DFT results

The (11-20) surface of SnGeSeTe in R3m (8.5 Å film) was studied in rev-vdW-DF2, where its specific surface energy equals 0.40 J m⁻².
Within DFT (LDA), the (11-20) face of ScCdInO4 (scandium cadmium indium oxide) in R3m (film thickness 6.8 Å) is found to have a specific surface energy of 1.19 J m⁻².
The (010) face of chromous fluoride (CrF2) in P2_1/c (film thickness 11.6 Å) was studied in DFT-PBEsol, where its specific surface energy equals 0.89 J m⁻².
Within DFT (r2SCAN), the (001) face of Mg-La-Ni compound Mg2LaNi in Cmcm (film thickness 4.1 Å) (remark: doubtful: it includes the strain energy of another functional's geometry) is found to have a specific surface energy of 1.03 J m⁻².
A nanosheet of S2Se2SnZr was studied in hybrid DFT (HSE06), where its calculated electronic band gap equals 0.50 eV.
BiNbO8Si2 in I-4m2 was studied in hybrid DFT (HSE06), where its calculated largest Eg near the Fermi energy equals 2.092 eV and its calculated ε(lowest unoccupied) − ε(highest occupied) equals 2.092 eV.
Measurements on PdSbSe (P213) find a volume of 21.08 Å³/atom (diffraction). PdSbSe in P2_13 was studied in DFT-PBEsol, where its cell volume per atom equals 21.0 Å3/atom.
The (10-10) face of Co-Cu compound CoCu in P-3m1 (film thickness 8.6 Å) was studied in DFT-PBEsol, where its mean distance to the closest neighbouring atom equals 2.415 Å, its slab thickness between the outermost nuclei equals 7.085 Å and its min. internuclear distance equals 2.350 Å.
Gold on the platinum site (AuPt) (next to 6 Cu and 6 Pt) in Pt-Cu-Al compound Pt5Cu3Al2 in C2/m (1 in every 15 substituted) was studied in DFT-PBEsol, where its density of electronic states g(E) within roughly 0.4 eV on either side of the Fermi level equals 0.484 states/eV per atom.
The (110) surface of SrCaPBr in P4/mmm (12.3 Å film) was studied in hybrid DFT (HSE06), where its electron affinity equals 2.48 eV.
The (11-20) face of Y3In2N5 (yttrium indium nitride) in R-3m (film thickness 6.9 Å) was studied in DFT (LDA), where its electron affinity equals 3.50 eV.
Within DFT-PBE, a neutral Sc vacancy (site 2 of 2) in Sc3InN4 in Cmmm (32-atom cell, from the pure elements) (remark: doubtful: it includes the strain energy of another functional's geometry) is found to have an E_f of 8.84 eV.
Within WC, a Ge2SSnTe2(010) slab in Cm (film thickness 8.4 Å) is found to have an electron affinity of 3.93 eV.
Within MACE-MPA-0 (machine-learned potential), ZrTiVN3 (zirconium titanium vanadium nitride) in P3m1 (remark: without LO-TO splitting) is found to have a maximum zone-center phonon frequency (no LO-TO splitting) of 503 1/cm.
Within r²SCAN+rVV10, a neutral gallium vacancy defect (VGa) (site 2 of 2) in Sc3InGa2N6 (scandium indium gallium nitride) in Cm (24-site supercell, all Δμ = 0 relative to the elemental phases) is found to have an E_f of 6.55 eV.
Experiment gives TiO2 (P42/mnm) an ionisation energy of 7.36 eV (single crystal, (001) face, photoelectron spectroscopy). Within LAK, the (001) surface of TiO2 in Pnma (9.1 Å film) is found to have an ionisation energy of 6.93 eV.
A (110) slab of caesium iodide (CsI) (thickness t ≈ 11 Å) was studied in AM05, where its ionisation energy equals 4.80 eV.
A neutral Au vacancy in B2 MgAu in Pm-3m (32-atom cell) was studied in PBE+D3, where its density of electronic states g(E) within roughly 0.4 eV on either side of the Fermi level equals 0.272 states/eV per atom.
Within DFT-PBE, N substituting for O (site 1 of 4) in ZrTi3O8 in P2/m (1 in 16) is found to have a net spin magnetic moment per cell of 1 Bohr magnetons and a maximum atom-resolved spin moment of 0.482 Bohr magnetons.
A neutral tungsten vacancy defect (VW) (site 2 of 2) in W3MoSi8 (tungsten molybdenum silicide) in Cmmm (36-site supercell, all Δμ = 0 relative to the elemental phases) was studied in PET-MAD-S 1.6 (machine-learned potential), where its E_f equals 3.57 eV.
Within DFT-PBE, a Fe2SeTe(11-20) slab in P-6m2 (film thickness 6.0 Å) is found to have a mean distance to the closest neighbouring atom of 2.341 Å, a slab thickness between the outermost nuclei of 6.178 Å and a min. internuclear distance of 2.201 Å.
Experimentally, GeSe (orthorhombic (GeS-type, Pnma)) has an ionisation energy of 5.47 eV (photoemission). Within DFT (LDA), a sheet of alpha-GeSe in Pnma (1 layer) is found to have an ionisation energy of 4.96 eV.
A (111) film of In (about 8 Å thick) was studied in DFT (r2SCAN) (remark: doubtful), where its density of electronic states g(E) within roughly 0.2 eV on either side of the Fermi level equals 0.392 states/eV per atom.
Experimentally, MgZn2O3 (alloy, P63mc) has a band gap of 3.99 eV (film, optical transmission). Within HSE06@PBE, a neutral O vacancy (next to 4 Zn) in MgZn2O3 in P21 (24-atom cell) is found to have a calculated largest Eg near the Fermi energy of 2.525 eV and a calculated ε(lowest unoccupied) − ε(highest occupied) of 2.525 eV.
In experiments on CaZrO3 (perovskite, Pnma), the static permittivity is 28 (ceramic, approximate). Within DFT (LDA), calcium zirconium trioxide (CaZrO3) in P3m1 is found to have a total (electronic + ionic) dielectric constant of 17.7.
In the lab, WS2 (tungstenite, P63/mmc) shows a density of 7.7325 g/cm³ (X-ray). tungsten(IV) sulfide (WS2) in Cm was studied in PBE+D3(BJ), where its density equals 7.906 g/cc, its mean distance to the closest neighbouring atom equals 2.407 Å and its average distance between W and its 6 nearest neighbours equals 2.407 Å.
OS3Yb4 in Pm-3m was studied in MACE-MPA-0 (machine-learned potential), where its E_form equals -2.26 eV atom⁻¹.
Within HSE06@PBE, a nanosheet of MoS3SeW in Pm (2L) is found to have a calculated electronic band gap of 1.71 eV.
The (10-10) face of Li4SrP2 (lithium strontium phosphide) in R-3m (film thickness 3.7 Å) was studied in PET-OMAD-S (machine-learned potential), where its specific surface energy equals 0.85 J m⁻².
fcc Ir in Fm-3m was studied in DFT-PBEsol, where its density of electronic states g(E) within roughly 0.4 eV on either side of the Fermi level equals 0.938 states/eV per atom.
The (110) face of TiMoN (titanium molybdenum nitride) in I4_1md (film thickness 7.4 Å) was studied in vdW-DF-C09, where its density of electronic states g(E) within roughly 0.2 eV on either side of the Fermi level equals 0.823 states/eV per atom.
The (010) surface of PdSeS in Pca21 (17.1 Å film) was studied in DFT (LDA) (remark: doubtful: it includes the strain energy of another functional's geometry), where its specific surface energy equals 0.97 J m⁻².